Computed values

Co-Ni-Cu compound CoNiCu₂ (space group P-6m2, no. 187), point defect Zn_Co, 25% Zn substitution by PBEsol+DMFT => maximum PM-phase persistent d-shell moment 1.095 μB, largest instantaneous d-shell moment m_inst 1.685 μB
strontium tantalum fluoride SrTaF₇ (space group P2₁/m, no. 11), (0 1 0) slab, film 3.6 angstroms in thickness by DFT-HSE06 => E_vac − E_CBM 2.14 eV
Ba-La-Bi compound BaLaBi (space group I4/mmm, no. 139) by MACE-MPA-0 (machine-learned potential) => bulk modulus B 26 GPa
SbSeCl (space group P2₁/m, no. 11) by GW (G0W0@PBE) => computed energy band gap 1.32 eV
Y2PtSi3 (space group P6/mmm), Ni substituting for Pt, 1 in 4 by DFT (LDA) => substitution energy E_sub 0.89 eV
titanium platinum nickel silicide Ti₆PtNiSi₈ (space group Pm, no. 6), point defect V_Ti× (site 3 of 6), 32-site supercell by DFT-r2SCAN => electronic density of states near the Fermi level (within about 0.4 eV) 0.555 states/eV per atom
Y-Ag compound Y₅Ag (space group P4/mmm, no. 123) by DFT-PBEsol => electronic density of states near the Fermi level (within about 0.2 eV) 1.442 states/eV per atom, arithmetic mean of the Voigt and Reuss shear moduli 25.30 GPa, Hill-averaged Young's modulus 64.47 GPa, C11 82.14 GPa, C12 23.73 GPa, C13 37.66 GPa
potassium lanthanum sulfide KLaS₂ (space group R-3m, no. 166), (11-20) slab, film 6.4 angstroms in thickness by GW (G0W0@r2SCAN) => computed energy band gap 4.17 eV; vs measured: KLaS2 (R-3m): band gap 3.82 eV (doped, band edge in photoluminescence excitation)
Ag2SnSSe2 (space group Cmc21), (010) surface, 3.6 Å film by DFT-HSE06 => IP 5.83 eV
Ca-Zn-Ga compound Ca₃Zn₂Ga (space group P4/mmm, no. 123), (1 1 0) slab, film 5.1 angstroms in thickness by DFT-r2SCAN => WF 2.78 eV
titanium chromium nitride TiCrN (space group P4/nmm, no. 129), (1 0 0) slab, film 4.4 angstroms in thickness by DFT-r2SCAN (remark: doubtful) => WF 3.76 eV
pyrite PdN2 (space group Pa-3), (001) surface, 7.3 Å film by DFT-PBEsol => WF 4.29 eV
Cr3Rh7 (space group C2/m), (110) surface, 14.4 Å film by DFT-r2SCAN (remark: not the ground state; doubtful: a reported test of magnetic order or of stability may not show what is said of it) => maximum spin magnetic moment on a single atom 3.356 μB
Pd-Cu-Ga compound Pd₅CuGa₆ (space group Cmmm, no. 65), (0 1 0) slab, film 6.5 angstroms in thickness by r2SCAN+D3(BJ) => WF 4.76 eV
wolframite-type NiMoO4 (space group P2/c) by TASK (remark: not the ground state) => maximum spin magnetic moment on a single atom 1.668 μB; vs measured: NiMoO4 (C2/m): ordered moment 1.45 μB (for Ni, 1.5 K, neutron powder diffraction)
palladium tin selenide PdSnSe₄ (space group P2/m, no. 10), sheet, thickness of 3 layers by TM => IP 5.39 eV
Pt-Pd compound Pt₃Pd₂, (110) film, roughly 8 Å in thickness, a {100} face of the cubic parent, outermost palladium substituted with nickel by DFT-HSE06 => net magnetic moment μ 0.59 μ_B/atom
lithium tin oxide Li₄SnO₄ (space group Cmcm, no. 63) by DFT (LDA) => computed energy band gap 2.68 eV
Mo-Rh-Pt compound MoRh₄Pt₄ (space group I4/mmm, no. 139) by DFT-r2SCAN => electronic density of states near the Fermi level (within about 0.4 eV) 0.934 states/eV per atom
HfTi₃C₂N₂ (space group Pmmm, no. 47), point defect V_Ti× (next to 2 C and 4 N), 32-atom cell, μi = μi(pure element) by PET-OMAD-S (machine-learned potential) => defect formation energy 5.36 eV
Nb-Rh-Pt compound Nb₂Rh₅Pt₅ (space group C2/m, no. 12), (1 0 0) slab, film 15.6 angstroms in thickness by PET-MAD-S 1.6 (machine-learned potential) => surface energy σ 2.34 J/m²
RhPtCu4 (space group P4/mmm), (110) surface, 7.7 Å film by TM (remark: doubtful: it includes the strain energy of another functional's geometry) => surface energy σ 2.33 J/m²
YAlCO (space group R-3m, no. 166), point defect As_C, 1 in every 8 substituted by DFT-r2SCAN => lattice constant a 3.510 Å, c 30.96 Å, ⟨d⟩ from the doped site to its 3 NNs 2.404 Å, relative change in volume per atom 3.018 %
TiNi2Si6 (space group P-3m1), (10-10) surface, 12.8 Å film by DFT-PBEsol => WF 4.85 eV